Simulation summary

[DFT-PBEsol] MgB2GeO6 (R-3, rhombohedral): CBM effective mass = 1.07 m_e
[DFT-r2SCAN] SrPdRhGe2 (I-4m2, tetragonal), in the CaPdRhGe2 lattice: e-ph resistivity at 300 K (I ∥ ab) = 28.37 micro-ohm cm, 300 K lattice-scattering resistivity along c = 24.27 micro-ohm cm, electron-phonon interaction constant lambda = 0.406, electron mean free path at 300 K = 5.874 nm
[PET-OMat-S (machine-learned potential)] ScPtPd2 (P4/mmm, tetragonal), pressurized to 5 GPa: atomic volume = 15.6 Å³/atom
[DFT-r2SCAN] KNaMg2As2 (P4mm, tetragonal): calculated direct band gap = 1.557 eV
[optB86b-vdW] IrRhZnGa (F-43m, cubic), biaxial ε∥ = +1.5%, (110) plane: atomic volume = 13.9 Å³/atom
[DFT-r2SCAN] Li2ZnSiTe4 (I-42m): ΔEf = -0.61 eV/atom
[DFT-PBEsol] PbO2 (Pnnm), at 3 GPa: calculated E_gap = 0.23 eV; vs measured: PbO2 (β, P42/mnm) at ambient pressure: optical gap = 1.7 eV
[DFT-PBEsol] NaLuS2 (R-3m): atomic volume = 21.2 Å³/atom; vs measured: volume = 21.69 Å³/atom (300 K, diffraction)